DFT results

formula	space group	case	method	remark	result	measured
MnNbAs2	P-3m1	-2% biaxial strain in the (0001) plane	DFT (PBEsol)	-	calculated band gap 0.00 eV	-
HfZr$_2$GeO$_8$	P$\bar{4}$m2	-	DFT-LDA	doubtful: it includes the strain energy of another functional's geometry	ΔE$_f$ -3.24 eV per atom	-
SiO$_2$	P1	-1.2% biaxial strain in the (001) plane	non-SCC DFTB (tight binding)	-	V/N 15.9 Å³/atom	unstrained SiO2 (P1): volume 14.74 Å³/atom (diffraction)
Cd2SnGeO6	R3	-	DFT-LDA	-	V/N 11.9 Å³/atom	-
FeSb$_2$	Pnnm	started as Pnnm	rVV10	doubtful	density of states N(E) averaged over approximately E$_F$ ± 0.2 eV 0.536 states/eV per atom	-
ordered Na$_{0.75}$Li$_{0.25}$S	P$\bar{3}$m1	-	SevenNet-l3i5+D3(BJ) (machine-learned potential)	-	V/N 19.4 Å³/atom	-
polar orthorhombic HfO$_2$	Pca2$_1$	+2% biaxial strain in the (001) plane	HSE06@PBE	-	calculated direct band gap 6.566 eV	unstrained HfO2 (phase not stated): smallest direct gap 5.9 eV
Mn$_2$CrSO$_7$	P2$_1$	-	r2SCAN meta-GGA	-	magnetic moment per atom 0.46 μ_B/atom	-
Lu$_3$Mn$_3$Ga$_2$Si	P$\bar{6}$	-3% biaxial strain in the (0001) plane	DFT (PBEsol)	-	lattice parameter a 6.473 Å; c lattice constant 4.154 Å; ρ 9.446 g/cc; mean nearest-neighbor separation 2.632 Å; minimum first-shell distance around Lu 2.807 Å; largest Lu–ligand distance in the first coordination shell 3.348 Å	-
HfFe$_2$AlSb	P4mm	-	DFT (PBE)	-	ρ 8.565 g/cc; mean nearest-neighbor separation 2.538 Å; lattice parameter a 3.814 Å; c lattice constant 11.70 Å; Al-site bond length averaged over the 9 nearest neighbours 2.644 Å	-
ordered Hf$_{0.5}$Ti$_{0.5}$Si	Cmmm	-	LAK	-	density of states N(E) averaged over approximately E$_F$ ± 0.2 eV 0.469 states/eV per atom	-
SnGe3	P3m1	+1% biaxial strain in the (11-20) plane	GFN1-xTB (tight binding)	-	V/N 26.4 Å³/atom	-
RbPb$_2$I$_5$	I4/mcm	+2.25% biaxial strain in the (110) plane	DFT (PBEsol)	-	lattice parameter a 8.922 Å; c lattice constant 15.79 Å; ρ 5.995 g/cc; mean nearest-neighbor separation 3.241 Å; minimum first-shell distance around Pb 3.115 Å; largest Pb–ligand distance in the first coordination shell 3.533 Å	-
W$_3$Ta	P2/m	-	EAM (force field)	-	V/N 16.3 Å³/atom	-
MnCl2	C2/m	+2% uniaxial strain along [100]	HSE06 hybrid DFT	-	calculated band gap 4.87 eV	-
Bi$_2$O$_2$S	I4/mmm	-	PET-OMAD-S (machine-learned potential)	doubtful: the cell is unstable against strain in DFT	polycrystalline shear modulus in the Voigt-Reuss-Hill approximation 16.75 GPa; Hill Young's modulus E$_H$ 47.32 GPa; stiffness matrix element C11 157.4 GPa; stiffness matrix element C12 80.28 GPa; stiffness matrix element C13 55.31 GPa; stiffness matrix element C33 125.7 GPa	-